Calculated properties

MnNiGa in P6₃/mmc, no. 194 was studied in DFT (r2SCAN), where its net magnetization equals 1.31 μB/atom.

RbIrF₆ in R-3m, no. 166 was studied in DFT (r2SCAN), where its net magnetization equals 0.25 μB/atom.

Ti₂V₃S₄Se₆ in P3m1, no. 156 was studied in rVV10, where its net magnetization equals 0.19 μB/atom.

Sc3Co2Ni in P4/mmm was studied in mBEEF, where its net magnetization equals 0.15 μB/atom.

Within WC, SrMnRhAs₂ in F222, no. 22 is found to have a net magnetization of 0.00 μB/atom.

In experiments on unstrained Ni3Fe (Cu3Au type, Pm-3m), the saturation moment per atom is 1.2 μB (ordered, approximate). awaruite (Ni₃Fe) (uniaxial [110] strain of -3%, laterally clamped) was studied in DFT (PBEsol), where its net magnetization equals 1.17 μB/atom.

Rb₄RuO₄ in C2/m, no. 12 (shear strain of +3.38% between the [100] and [010] directions) was studied in TPSSh, where its net magnetization equals 0.22 μB/atom.

Within DFT (r2SCAN), Sr₂MnO₃ in Immm, no. 71 (cell parameters taken from Sr₂CuO₃) is found to have a net magnetization of 0.59 μB/atom.

Pb2Fe2OS2F2 in I4/mmm was studied in MS0, where its net magnetization equals 0.87 μB/atom.

VSe₂ in Pnma, no. 62 (cell parameters taken from HfSe₂) was studied in hybrid DFT (HSE06), where its net magnetization equals 0.85 μB/atom.

Within SCAN+rVV10, Sc₂IrCo in Fm-3m, no. 225 is found to have a net magnetization of 0.15 μB/atom.

ZrCrAu₈ in P4/m, no. 83 (cell parameters taken from ZrTiAu₈) was studied in PBEsol+SOC, where its net magnetization equals 0.34 μB/atom.

In the lab, unstrained Fe2CoSi (F-43m) shows a saturation moment per atom of 1.3 μB (polycrystal, 1.8 K, SQUID magnetometry). Within SCAN+rVV10, XA-type Fe₂CoSi (+1.5% biaxial (001) strain at constant perpendicular cell length) is found to have a net magnetization of 1.26 μB/atom.

Within WC, Mn₃Pt in Pm-3m, no. 221 is found to have a net magnetization of 0.43 μB/atom.

MnCoB in Ima2 was studied in DFT (LDA), where its net magnetization equals 0.80 μB/atom.

Within WC, MnPtNi₄ in Cmmm, no. 65 is found to have a net magnetization of 1.01 μB/atom.

Within PBEsol+U, GdIr₂Ga₂ in I4/mmm, no. 139 is found to have a net magnetization of 1.44 μB/atom.

Within DFT (LDA), chi-WCo₃ (-2% [0001] uniaxial strain) is found to have a net magnetization of 0.04 μB/atom.

Er₂BiTe in R-3m, no. 166 was studied in hybrid DFT (HSE06), where its net magnetization equals 1.51 μB/atom.

V3S2Se3Te in Cm was studied in HISS, where its net magnetization equals 0.38 μB/atom.

In2MnZnF6 in Fm-3m was studied in OFR2, where its net magnetization equals 0.50 μB/atom.

Within PBEsol+SOC, Cs₂NiF₅ in P4/mmm, no. 123 (-3.6% [001] uniaxial strain) is found to have a net magnetization of 0.00 μB/atom.

Mn₃Mo in Immm, no. 71 (biaxially strained by -0.8% in the (001) plane) was studied in PBEsol+SOC, where its net magnetization equals 0.81 μB/atom.

In experiments on unstrained MnAlGe (Cu2Sb type, P4/nmm), the saturation moment per atom is 0.567 μB. Within DFT (r2SCAN), Cu2Sb-type MnAlGe in P4/nmm, no. 129 (-2% [001] uniaxial strain) is found to have a net magnetization of 0.78 μB/atom.

Within hybrid DFT (HSE06), VCuAu2 in I-4m2 (remark: not the ground state; doubtful: the cell isn't fully relaxed) is found to have a net magnetization of 0.80 μB/atom.

Within DFT (PBEsol), SrMoF₆ in I4/m, no. 87 (+2% [110] uniaxial strain) is found to have a net magnetization of 0.25 μB/atom.

UNI in P4/nmm, no. 129 was studied in r²SCAN+D3(BJ), where its net magnetization equals 0.67 μB/atom.

ZnMnSn in P4/nmm, no. 129 was studied in DFT (LDA) (remark: not the ground state), where its net magnetization equals 0.82 μB/atom.

Within DFT (r2SCAN), Mn₂NiPt₉ in P-3m1, no. 164 is found to have a net magnetization of 0.91 μB/atom.

CsVS₂ in C2/c, no. 15 (-3% [010] uniaxial strain) was studied in hybrid DFT (HSE06), where its net magnetization equals 0.00 μB/atom.

Within DFT (LDA), BaLa2Mn in R3m (remark: doubtful: it relaxed to a cell whose proportions differ from the given one's by over 8%) is found to have a net magnetization of 0.00 μB/atom.

Nb₂RuNi in P4/mmm, no. 123 (cell parameters taken from W₂RuNi) was studied in DFT (r2SCAN), where its net magnetization equals 0.00 μB/atom.